Calculated properties

DFT (LDA) gives Li2CN2 [I4/mmm] (-3% biaxial strain in the (001) plane) a harmonic mean of the directional hole effective masses of 1.012 m0, a ΔE vs. the undeformed cell of 5.451 meV/atom and a direction-averaged in-plane stress σ_ip (positive for tension) of -2.478 GPa. DFT (r2SCAN) gives antifluorite Rb2Se (+1.2% biaxial strain in the (001) plane) (remark: doubtful) a harmonic mean of the directional hole effective masses of 2.655 m0. DFT (PBEsol) predicts that GaBP2 [P3m1] (+3.6% biaxial strain in the (0001) plane) has a harmonic mean of the directional hole effective masses of 0.306 m0, a ΔE vs. the undeformed cell of 30.00 meV/atom and a direction-averaged in-plane stress σ_ip (positive for tension) of 8.076 GPa. r²SCAN+rVV10 predicts that ZnHgSSe [R3m] (remark: doubtful: the gap is so narrow that the bands may be inverted) has a harmonic mean of the directional hole effective masses of 0.102 m0. GLLB-SC gives wurtzite ZnS [P63mc] (+1% biaxial strain in the (0001) plane) a harmonic mean of the directional hole effective masses of 0.457 m0. In the lab, unstrained ZnS (P63mc) shows a hole mass of 1.4 m_e (along c, top). MS2 predicts that MgZn2O3 [I4/mmm] (-1.5% uniaxial strain along [001]) (remark: doubtful) has a harmonic mean of the directional hole effective masses of 1.078 m0. LDA (VWN) predicts that 1T-SnS2 (-0.5% biaxial strain in the (0001) plane) has a harmonic mean of the directional hole effective masses of 0.854 m0. DFT (PBE) predicts that AlSb [F-43m] has a harmonic mean of the directional hole effective masses of 0.165 m0. As measured, it has a hole mass of 0.4 m_e (mean value). BLYP gives TiSiC2 [P-4m2] (-1% biaxial strain in the (110) plane) a harmonic mean of the directional hole effective masses of 1.281 m0, a ΔE vs. the undeformed cell of 1.694 meV/atom and a direction-averaged in-plane stress σ_ip (positive for tension) of -2.171 GPa. rVV10 gives GaScYN3 [P3m1] (-1.5% biaxial strain in the (0001) plane) a harmonic mean of the directional hole effective masses of 0.616 m0. DFT (r2SCAN) predicts that SrMg2N2 [P-3m1] (+0.8% biaxial strain in the (0001) plane) has a harmonic mean of the directional hole effective masses of 0.543 m0, a ΔE vs. the undeformed cell of 1.190 meV/atom and a direction-averaged in-plane stress σ_ip (positive for tension) of 1.770 GPa. DFT (LDA) gives sinoite (Si2N2O) (at 4 GPa) (remark: doubtful) a harmonic mean of the directional hole effective masses of 3.315 m0.